First-principles data

Compound; Symmetry; System; Method; Result; experiment
BaIr2P2; I4/mmm; -; r²SCAN+rVV10; calculated band gap 0.0 eV; -
Cs2AlBS4; Pmmn; -; r²SCAN+rVV10; formation energy -1.3 eV per atom; -
Ba₂MgGe₂; P4/mbm, no. 127; -; r²SCAN+rVV10; "density 4.82 g/cm³; energy above competing phases 193 meV/atom; cohesive energy 3.38 eV/atom; states at Fermi level 0.61 per eV per atom"; -
SrGaGe; P3m1, no. 156; -; DFT-PBEsol; formation energy -0.6 eV per atom; -
Y₅Pt₄; P4₁2₁2, no. 92; -; DFT-r2SCAN; net magnetic moment 0.0 μB per atom; -
MgGeTe₂; R3̄m, no. 166; -; r²SCAN+rVV10; "density 5.53 g/cm³; energy above competing phases 80 meV/atom; cohesive energy 3.19 eV/atom"; -
Pb2InNb3O10; Pmc21; -; DFT-r2SCAN; volume 15 Å³ per atom; -
Nb₂In₇C; R3m, no. 160; -; DFT-r2SCAN; "width of the hyperbolic range of photon energy 0.00 eV; chroma C* 2; lightness L* 91; redness a* -2; yellowness b* 1; least plasma energy over polarisations 3.21 eV"; -
Ca₂Al₇Si; P4mm, no. 99; -; r²SCAN, for the best-conducting or the mean polarisation; energy of the lowest plasmon for the best-conducting or the mean polarisation 13.89 eV; -
CsLaF4; P4/mmm; -; DFT-r2SCAN; volume 20 Å³ per atom; -
LiRh2Ga; Fm-3m; -; DFT-r2SCAN; "density 9.18 g/cm³; energy above competing phases 9 meV/atom; cohesive energy 4.38 eV/atom; states at Fermi level 0.52 per eV per atom"; -
NbWO2F6; Cm; -; r²SCAN+rVV10, from the Fermi surface; mean plasma frequency 2.66 eV; -
CaPb2AuO6; Cmmm; -; r²SCAN, for the best-conducting or the mean polarisation; "photon energy at which transitions between bands give an ε2 of 1 for the best-conducting or the mean polarisation 0.32 eV; energy of the lowest plasmon for the best-conducting or the mean polarisation 1.39 eV"; -
SrMgHg₂; Fm3̄m, no. 225; wavelength: 633, thickness: 10; PBEsol, for the best-conducting or the mean polarisation; energy of the lowest plasmon for the best-conducting or the mean polarisation 6.87 eV; -
Y₂Al₂I; P6₃/mmc, no. 194; -; DFT-r2SCAN; resistivity at 300 K 28 μΩ cm; -
MoGaB; Cmcm; -; DFT-r2SCAN; "density 8.42 g/cm³; energy above competing phases 43 meV/atom; cohesive energy 5.20 eV/atom; states at Fermi level 0.23 per eV per atom"; -
RbNaNb2O6; Pm; -; DFT-r2SCAN; volume 13 Å³ per atom; -
IrO2; Pbcn; -; DFT-r2SCAN; "width of the hyperbolic range of photon energy 0.00 eV; chroma C* 8; lightness L* 58; redness a* 8; yellowness b* 2; least plasma energy over polarisations 1.44 eV"; -
Y₃AlO; Pm3̄m, no. 221; -; DFT-r2SCAN; volume 21 Å³ per atom; -
ZrRhSb; Pnma, no. 62; -; DFT-r2SCAN; volume 19 Å³ per atom; -
BaSrNH; P3m1, no. 156; -; r²SCAN+rVV10; volume 21 Å³ per atom; -
CaLu2Te4; P2/m; -; DFT-HSE06; calculated least direct gap 1.22 eV; -
NaLaGe; Pnma, no. 62; -; DFT-r2SCAN; calculated band gap 0.0 eV; -
Tl₅O₂; R3m, no. 160; -; DFT-r2SCAN; "share of sunlight that a flat surface absorbs 58 %; plasmonic quality −ε1/ε2 at 633 nm 0.00; reflectance at 633 nm 33 %; transmittance of daylight through a film 10 nm thick 45 %"; -
As₂O₃Te₂Cl₈; I4̄, no. 82; -; r²SCAN+rVV10; formation energy -0.9 eV per atom; -
YOS; I4/mmm, no. 139; -; r²SCAN+rVV10; volume 18 Å³ per atom; -
RbZn11P3I14; Cm; temperature: 300; Boltzmann equation in PET-MAD, on a structure that the potential relaxed and DFT didn't; "mean lattice thermal conductivity at 300 K by the Boltzmann equation in a learned potential 0.31 W/(m K); lattice thermal conductivity in its best direction at 300 K by the Boltzmann equation in a learned potential 0.33 W/(m K); lattice thermal conductivity in its worst direction at 300 K by the Boltzmann equation in a learned potential 0.29 W/(m K); ratio of the best direction's lattice thermal conductivity to the worst's at 300 K by the Boltzmann equation in a learned potential 1.14; mean lattice thermal conductivity with one isotope of each element at 300 K by the Boltzmann equation in a learned potential 0.31 W/(m K); mean width of the phonons, as a share of their frequency, at 300 K by the Boltzmann equation in a learned potential 5.7 %"; -
Mn₂SeS; P6₃/mmc, no. 194; -; DFT-r2SCAN; formation energy -1.0 eV per atom; -
Sr2NiWO6; I4/m; -; DFT-r2SCAN; calculated band gap 2.5 eV; band gap 3.3 eV (powder, UV-vis diffuse reflectance)
ThTe₄; P4/nmm, no. 129; -; r²SCAN with spin-orbit coupling; inversion energy by r2SCAN (negative if inverted) -0.72 eV; -
cubic copper(I) sulfide; -; -; DFT-r2SCAN; volume 14 Å³ per atom; Cu2S (P43212): volume 15.02 Å³/atom (diffraction)
Ba(N₃)I; I4/mmm, no. 139; -; DFT-r2SCAN; "density 4.20 g/cm³; energy above competing phases 43 meV/atom; cohesive energy 4.32 eV/atom"; -